Computed values

| Crystal | Space group | System | Method | Remark | Result | observed |
|---|---|---|---|---|---|---|
| NbIrCuAl | F-43m | on the lattice of NbCoCuAl | DFT (r2SCAN) | - | mean nearest-neighbour (NN) spacing 2.584 Å; avg. NN distance at the Ir site (8 neighbors) 2.584 Å | - |
| TaLi3Se4 | P-43m | - | PET-OMat-S (machine-learned potential) | - | aggregate compressional wave velocity VP 2.181 km/s; transverse acoustic velocity vT in polycrystalline form 1.231 km/s; Debye temperature from elastic constants 129.3 K | - |
| Fe2CoGe | P4/mmm | - | MACE-MPA-0 (machine-learned potential) | - | maximum zone-centre vibrational frequency of the computational cell 271.6 1/cm | - |
| AlGa3As2Sb2 | R3m | - | r²SCAN+SOC | - | formation energy -0.32 eV/atom | - |
| IrMo3Zr2 | R-3m | +4.5% shear deformation between [11-20] and [1-100] | DFT (r2SCAN) | - | calculated band gap 0.00 eV | - |
| SnSi9 | I-4 | - | DFT-PBEsol | - | volume per atom 21.2 A^3/atom | - |
| Cd3Ir2Fe | P4/mmm | - | hybrid DFT (HSE06) | not the ground state; without LO-TO splitting | top zone-centre optical mode 205 1/cm | - |
| Ca2LaBiO6 | C2/m | - | vdW-DF2 | - | formation energy -2.65 eV/atom | - |
| NiRu3Cu8 | P-3m1 | - | PET-OMat-S (machine-learned potential) | - | formation energy 0.16 eV/atom | - |
| AlTa8 | I4/mmm | (001) biaxial strain, ε = -1% | DFT (LDA) | - | electronic density of states near the Fermi level (within about 0.2 eV) 1.051 states/eV per atom | - |
| Cd2OTe | I-42d | (001) biaxial strain, ε = +3% | hybrid DFT (HSE06) | - | calculated band gap 0.43 eV | - |
| Sc3C2 | P-3m1 | under an applied pressure of 10 GPa | MACE-MPA-0 (machine-learned potential) | doubtful: it relaxed to a cell whose proportions differ from the given one's by over 8%; without LO-TO splitting | top zone-centre optical mode 566 1/cm | - |
| Bi2Na5Cs | P3m1 | - | PET-MAD-S 1.6 (machine-learned potential) | without LO-TO splitting | top zone-centre optical mode 200 1/cm | - |
| NbTa2VC4 | P4/mmm | - | SevenNet-l3i5 (machine-learned potential) | without LO-TO splitting | top zone-centre optical mode 780 1/cm | - |
| InSbV2O8 | P2 | - | PET-MAD-S 1.6 (machine-learned potential) | - | lowest zone-centre optic mode frequency (negative when imaginary) 32.98 1/cm | - |
| scheelite-type yttrium orthovanadate | - | - | DFT-PBEsol | without LO-TO splitting | top zone-centre optical mode 832 1/cm | highest zone-centre phonon 829.4 cm⁻¹ (Raman scattering) |
| HgTe | F-43m | +1% biaxial strain in the (110) plane | Stillinger-Weber (force field) | - | volume per atom 34.0 A^3/atom | unstrained HgTe (F-43m): volume 33.70 Å³/atom (diffraction) |
| SrP4 | P21/c | - | r²SCAN+D4 | - | volume per atom 25.1 A^3/atom | - |
| V3Cu | Cmmm | at 10 GPa | PBEsol+DMFT | - | calculated band gap 0.00 eV | - |
| Al3AuRh2Zr3 | P-62m | - | vdW-DF-cx | - | volume per atom 17.6 A^3/atom | - |
| Pb2HfGeO8 | Cmm2 | - | TPSSh | - | calculated lowest direct band-gap energy E_dir 1.248 eV | - |
| CuLa3 | P4/mmm | - | DFT-PBEsol | - | formation energy -0.04 eV/atom | - |
| Al3GaGd | I4mm | - | hybrid DFT (HSE06) | - | net magnetization 1.44 μB per atom | - |
| BaSrFe2O6 | Fm-3m | - | DFT-PBEsol | - | volume per atom 11.3 A^3/atom | - |
| Zn5S4Te | R3m | - | r²SCAN+SOC | - | calculated band gap 0.42 eV | - |
| Ti4BN3 | Pm-3m | - | DFT (r2SCAN) | without LO-TO splitting | top zone-centre optical mode 659 1/cm | - |
| CoLuSi | P4/nmm | - | DFT-PBEsol | - | bulk modulus 118 GPa | - |
| SnAgLu | P63mc | - | MACE-MPA-0 (machine-learned potential) | - | formation energy -0.53 eV/atom | - |
| V3Zn6Al2Ga | C2/m | - | DFT (LDA) | - | electronic density of states near the Fermi level (within about 0.4 eV) 0.393 states/eV per atom | - |
| CoLaPoO6 | P312 | (0001) biaxial strain, ε = +4.5% | DFT-PBEsol | - | volume per atom 14.0 A^3/atom | - |
| Ni2Gd2Si5Ge | Amm2 | - | DFT (r2SCAN) | without LO-TO splitting | top zone-centre optical mode 411 1/cm | - |
| AgAu5 | P4/mmm | in the Au5Cu lattice | MACE-MPA-0 (machine-learned potential) | without LO-TO splitting | top zone-centre optical mode 168 1/cm | - |